Formula & Space group & System & Theory & Remark & Highest optical phonon frequency at Γ [cm^-1] & expt. \\
\hline
RuNiAl2 & P4/mmm, no. 123 & - & PET-OMat-S (machine-learned potential) & without LO-TO splitting & 376 & - \\
MnNi3Se2S2 & Cmm2, no. 35 & - & GGA-PBEsol & without LO-TO splitting & 427 & - \\
Ni5PbGe & P4/mmm & - & r²SCAN & without LO-TO splitting & 297 & - \\
Ga4AlInN6 & Cmmm, no. 65 & ε_[001] = +1.6%, uniaxial & r²SCAN & without LO-TO splitting & 706 & - \\
Hf4MoWPb2 & P4/mmm, no. 123 & - & MACE-MPA-0 (machine-learned potential) & doubtful: it relaxed to a cell whose proportions differ from the given one's by over 8%; without LO-TO splitting & 144 & - \\
Sc4PtNi2Sn & R-3m & - & MACE-MPA-0 (machine-learned potential) & without LO-TO splitting & 227 & - \\
RbHgBr3 & Pm-3m, no. 221 & - & optB88-vdW & without LO-TO splitting & 167 & - \\
Sr2FeO3H & Immm, no. 71 & - & SevenNet-l3i5 (machine-learned potential) & without LO-TO splitting & 1501 & - \\
InSnSb & F-43m & - & PET-OMAD-S (machine-learned potential) & without LO-TO splitting & 106 & - \\
Fe3Co4 & I4/mmm, no. 139 & - & MEAM (force field) & without LO-TO splitting & 293 & - \\
CrCu3 & Pmmn, no. 59 & - & PET-OMat-S (machine-learned potential) & not the ground state; without LO-TO splitting & 246 & - \\
V5Zn2Al & I4/mmm, no. 139 & - & HSE & without LO-TO splitting & 438 & - \\
Ti8Ru3Ag & P4/mmm, no. 123 & - & PET-OMat-S (machine-learned potential) & without LO-TO splitting & 330 & - \\
C16H12N2O8PtS4 & P-1, no. 2 & under an applied pressure of 8 GPa & r²SCAN+D3(BJ) & without LO-TO splitting & 3294 & - \\
Rh4PtNi & Pm, no. 6 & - & MACE-MPA-0 (machine-learned potential) & without LO-TO splitting & 210 & - \\
Si & C2/m & +2.4% biaxial strain in the (010) plane & GFN1-xTB (tight binding) & without LO-TO splitting & 431 & unstrained Si (diamond cubic, Fd-3m): highest zone-centre phonon 520 cm⁻¹ (single crystal, micro-Raman) \\
LaAg2Zn & C2/c, no. 15 & - & PET-OMat-S (machine-learned potential) & without LO-TO splitting & 176 & - \\
BaGa6 & Cmcm, no. 63 & - & PET-OMAD-S (machine-learned potential) & without LO-TO splitting & 198 & - \\
C5H6O2 & P21/c & - & HSE06+D3(BJ) & doubtful: the cell isn't fully relaxed; without LO-TO splitting & 3329 & - \\
Cd3ZnSe2Te2 & R3m, no. 160 & - & PET-OMat-S (machine-learned potential) & without LO-TO splitting & 183 & - \\
Ag4Cu2Sn2SOTe6 & Cm, no. 8 & - & MACE-MPA-0 (machine-learned potential) & without LO-TO splitting & 418 & - \\
ScNbBi & I4/mmm, no. 139 & - & PET-OMAD-S (machine-learned potential) & without LO-TO splitting & 234 & - \\
Nb3Mo3PbGe & R3, no. 146 & - & GGA-PBEsol & without LO-TO splitting & 260 & - \\
ZrTiV3Co & R3m, no. 160 & - & PET-OMat-S (machine-learned potential) & without LO-TO splitting & 332 & - \\
MgCo4Ga3 & P4/mmm, no. 123 & - & HSE & without LO-TO splitting & 367 & - \\
Fe3CoPdCu & P3m1, no. 156 & - & EAM (force field) & without LO-TO splitting & 265 & - \\
Na3LuCl6 & R-3 & - & WC & without LO-TO splitting & 274 & - \\
SrPtTeO6 & P312 & - & GGA-PBEsol & without LO-TO splitting & 659 & - \\
GaAlTe3 & Cmc2_1, no. 36 & - & MACE-MPA-0+D3(BJ) (machine-learned potential) & without LO-TO splitting & 254 & - \\
Mg2Sn2STe3 & P4mm & - & PET-OMat-S (machine-learned potential) & without LO-TO splitting & 276 & - \\
La2AlSi & Amm2, no. 38 & - & PET-OMat-S (machine-learned potential) & without LO-TO splitting & 323 & - \\
TiAg2Al & P4/mmm & - & HISS & without LO-TO splitting & 237 & - \\